Simulation summary

When Cd12S10TeSe (No. 1) is calculated with DFT (r2SCAN), the hole conductivity effective mass (directional harmonic mean) is 0.416 m0 and the energy of mixing ΔE_mix (reference states: Cd6S5Se and Cd6S5Te, both in space group Cm) is 0.001 meV per atom.
We ran revPBE on ZrTiO4(100) surface (No. 12) (15.2-Å-thick slab) and found that its EA is 3.59 eV.
We ran DFT (PBEsol) on Pb incorporated on the Al sublattice (site 1 of 4) in GaAl7N8 (No. 65) (1 of 14 replaced) and found that its lattice parameter a is 5.873 angstrom, its cell length b is 8.321 angstrom, its c-axis length is 5.864 angstrom, its average of the 6 shortest interatomic distances from the doping site is 2.264 angstrom and its ΔV_atom/V_atom is 6.325 %.
When Sn incorporated on the In sublattice (site 6 of 6) in In2PAs (No. 8) (with 16.7% tin) is calculated with DFT (PBE), the lattice parameter a is 22.45 angstrom, the cell length b is 4.348 angstrom, the c-axis length is 7.488 angstrom, the average of the 4 shortest interatomic distances from the doping site is 2.672 angstrom and the ΔV_atom/V_atom is 2.535 %.
When Cd2Hg3SeTe4(100) surface (No. 44) (9.1-Å-thick slab) is calculated with LAK (remark: doubtful: it includes the strain energy of another functional's geometry), the specific surface energy is 0.18 J/m2.
When a neutral Ge-site vacancy (next to 4 Ge) in Ge2Si3 (No. 12) (30-atom simulation cell, Si-rich chemical potentials) is calculated with DFT (r2SCAN) (remark: doubtful), the E_f is 2.77 eV.
We ran AM05 on a neutral In vacancy (site 1 of 3) in In3GaO6 (R3) (40-atom cell, from the pure elements) (remark: doubtful: it includes the strain energy of another functional's geometry) and found that its E_f is 8.50 eV.
We ran HSE06+D3(BJ) on Ta substituting for Mo in Sr2ZnMoO6 (I4/m) (1 in 4) and found that its theoretical widest gap in the density of states around EF is 3.145 eV, its theoretical E_gap (HOMO-LUMO) is 0.000 eV and its maximum local spin moment is 0.134 μ_B. In the lab, undoped Sr2ZnMoO6 (I4/m) shows a band gap of 2.7 eV (powder, diffuse reflectance).